Calculated properties

According to DFT-LDA, Ir5La (P6/mmm) has an average DOS within approximately ±0.2 eV of the Fermi level of 1.325 states/eV per atom. According to RPBE, rock-salt MgS (Fm-3m) (+0.75% biaxial strain parallel to (111)) has an electron effective mass m* of 0.35 mₑ. According to PET-OMat-S (machine-learned potential), rhombohedral perovskite AlLaO3 has an atomic volume of 11.1 A^3/atom. When it is measured, the volume is 11.05 Å³/atom (diffraction). At the PBE+U level, CoNa5O4 (Pmn21) shows a maximum local spin moment of 2.960 μ_B. At the MACE-MPA-0 (machine-learned potential) level, FeScBC (P4mm) shows a formation energy per atom of -0.28 eV atom⁻¹. According to PBE+D3(BJ), MoWSe4 (P-3m1) ((0001) plane strained biaxially by +1.5%, remaining dimensions unchanged) has a calculated energy gap of 0.76 eV. Measurements on Mo0.5W0.5Se2 (monolayer, P63/mmc) find an optical gap of 1.57 eV (monolayer, 300 K, photoluminescence). At the DFT (PBE) level, KAgIn2Se4 (I-4) (remark: doubtful) shows a directionally averaged hole effective mass (harmonic mean) of 2.897 mₑ. At the DFT (PBEsol) level, BaSrNb4O12 (P2/m) shows a directionally averaged hole effective mass (harmonic mean) of 1.184 mₑ. According to r2SCAN0, ZnHgSe2 (P3m1) has a calculated energy gap of 1.18 eV. At the DFT (PBEsol) level, WZr (Cmmm) shows a bulk modulus B_0 of 180 GPa. According to DFT (PBE), Cu3Au-type InLa3 ((110) plane strained biaxially by +2%, remaining dimensions unchanged) has a lowest zone-center optical phonon frequency (negative if imaginary) of 39.68 cm-1. At the r2SCAN meta-GGA level, AlScP2 (P3m1) shows a formation energy per atom of -0.90 eV atom⁻¹. According to TPSS, PtIrGe2 (Pmc21) has a calculated energy gap of 0.00 eV. According to MACE-MPA-0 (machine-learned potential), Ge2Si (Pmn21) (-4.5% strain along the [001] axis, no transverse cell relaxation) has an E_strain of 16.80 meV/atom and an axial stress under uniaxial loading (tensile positive) of -5.468 GPa. At the DFT (PBEsol) level, VAgKF6 (F-43m) shows a theoretical density of 3.465 g cm⁻³, an average nearest-neighbour interatomic distance of 2.035 Å, a lattice parameter along the a axis of 8.424 Å and a mean distance between the silver site and the 6 closest atoms of 2.360 Å. At the DFT (PBEsol) level, Nb2Ta3C5 (Cm) shows an average DOS within approximately ±0.2 eV of the Fermi level of 0.803 states/eV per atom. At the DFT-LDA level, Sn2Ag3Ni3 (Pm) (+2% biaxial strain parallel to (001)) shows an atomic volume of 15.2 A^3/atom. At the MEAM (force field) level, B1 AlN shows a VRH shear modulus G of 214.8 GPa, a Young's modulus E in the Hill approximation of 511.8 GPa, a c11 of 479.0 GPa, a c12 of 175.2 GPa, a c44 of 270.9 GPa and a Poisson's ratio (Voigt–Reuss–Hill average) of 0.191. When AlN (P63mc) is measured, the shear modulus is 137 GPa (ceramic, 298 K, hot-pressed), the Young's modulus is 345 GPa (bulk value) and the Poisson's ratio is 0.24 (ceramic, substrate material). At the r2SCAN meta-GGA level, Ga2BiLaO6 (P-3m1) shows an electron effective mass m* of 0.53 mₑ. At the DFT (PBEsol) level, PdCoFe2 (P4/mmm) (-1.5% biaxial strain parallel to (001)) shows an average DOS within approximately ±0.2 eV of the Fermi level of 0.814 states/eV per atom, a mean Fermi speed of 3.213 10⁵ m/s, a spin polarization near the Fermi level of -59.61 %, a maximum local spin moment of 2.771 μ_B, an E_strain of 4.131 meV/atom and a direction-averaged in-plane stress σ_ip (positive for tension) of -2.991 GPa. According to PET-OMat-S (machine-learned potential), Ga3InSb4 (P-4m2) (Pmm2 site ordering) has an atomic volume of 31.6 A^3/atom. According to HSE06@PBE, Zn2GeSe3 (P3m1) (constrained to the Zn2GeS3 lattice) has a calculated energy gap of 0.87 eV. At the RPBE level, SnWO5 (I4mm) shows a calculated direct gap E_g,dir of 2.683 eV. According to DFT (PBEsol), Zn5S3Se2 (R3m) (under +4.5% shear between [11-20] and [1-100]) has an average nearest-neighbour interatomic distance of 2.348 Å, a minimum first-shell distance around S of 2.315 Å and a longest S–X distance (X = first-shell neighbor) of 2.362 Å.